Crystal	Symmetry	System	experiment	Method	Result
szomolnokite (FeSO4·H2O)	C2/c	-	volume 10.12 Å³/atom (193 K, diffraction)	DFT-LDA	atomic volume 9 Å³ per atom
pyrite-type silicon diarsenide	-	-	volume 18.21 Å³/atom (diffraction)	rev-vdW-DF2	atomic volume 19 Å³ per atom
defect chalcopyrite HgIn2Te4	-	at the r2SCAN+rVV10 geometry	band gap 0.86 eV	DD-r2SCANH with spin-orbit coupling	calculated bandgap energy 1.1 eV
tetragonal Tl2TeBr6	P4/mnc	-	volume 33.10 Å³/atom (diffraction)	HSEsol	atomic volume 32 Å³ per atom
YNiAl2	Cmcm	-	-	LAK	atomic volume 18 Å³ per atom
cubic zinc chromite (ZnCr2O4)	Fd-3m	-	a = 8.32 Å (spinel)	GGA-PBEsol	a-axis lattice constant 8.268 angstrom
monoclinic potassium hydroxide (KOH)	P21/c	geometry optimized with r2SCAN	KOH (P21/m): formation enthalpy -424.7 kJ/mol (298 K)	RPA	heat of formation -1.4 eV atom⁻¹
HoAu3	Pmmn	-	a = 4.966, b = 6.06, c = 5.086 Å (diffraction, on the paper's own axes)	r2SCAN meta-GGA	a-axis lattice constant 4.994 angstrom; unit-cell edge length b 6.124 angstrom; c 5.097 angstrom
half-Heusler titanium cobalt antimonide	F-43m	-	-	vdW-DF3-opt2	heat of formation -0.7 eV atom⁻¹
ThCr2Si2-type BaPd2As2	-	-	-	AM05	atomic volume 21 Å³ per atom
paraguanajuatite (bismuth selenide)	-	-	bulk modulus 32.9 GPa (powder, equation-of-state fit)	rev-vdW-DF2	B_0 35 GPa
tetragonal cadmium arsenide (Cd3As2)	I41/acd	-	volume 25.36 Å³/atom (100 K, diffraction)	rVV10	atomic volume 27 Å³ per atom